DFT results

compound & symmetry & system & method & remark & atomic volume [Å3/atom] & experiment \\
\hline
TiRhZn & P4mm, tetragonal & - & hybrid DFT (HSE06) & - & 14.6 & - \\
HfZrSi₂O₈ & I4̄m2, tetragonal & - & r²SCAN+D3(BJ)-ATM & - & 10.8 & - \\
KLiTe & Pnma, orthorhombic & - & hybrid DFT (HSE06) & - & 29.0 & KLiTe (P4/nmm): volume 30.12 Å³/atom (diffraction) \\
Ge₂Sn₃ & R3m, rhombohedral & - & DFT (r2SCAN) & - & 30.1 & - \\
CrTiCN & R3m & at 7.5 GPa & DFT (r2SCAN) & - & 9.2 & - \\
Cu₃AsSe₃S & R3m, rhombohedral & P = 1 GPa & HSE12s & - & 20.6 & - \\
La2CuO4 & Cmce & - & MACE-MPA-0 (machine-learned potential) & - & 14.0 & volume 13.58 Å³/atom (diffraction) \\
Ti₃AlC & Pm3̄m, cubic & +2.4% (001) biaxial strain & HSE03 & - & 14.8 & - \\
TiWSe₂Te₂ & P3m1, trigonal & - & r²SCAN+rVV10 & - & 24.0 & - \\
SnC₅Si₂ & I4̄, tetragonal & - & DFT (r2SCAN) & - & 10.3 & - \\
FeAsSiO & P4mm & - & DFT (r2SCAN) & not the ground state & 17.3 & - \\
ZrTaRu₂ & Fm3̄m, cubic & - & MACE-MPA-0 (machine-learned potential) & - & 16.8 & - \\
B₄N₂AsP & Pm, monoclinic & P = 1.5 GPa & AM05 & - & 8.9 & - \\
Hf₂N₂O & I4/mmm, tetragonal & - & DFT (LDA) & - & 16.8 & - \\
calcium zinc oxysulfide & P6₃mc, hexagonal & -0.75% strain applied along the [112̄0] axis & r²SCAN+D3(BJ) & - & 16.9 & - \\
BaZnAl3 & I4mm & - & MS-PBEl & - & 22.9 & - \\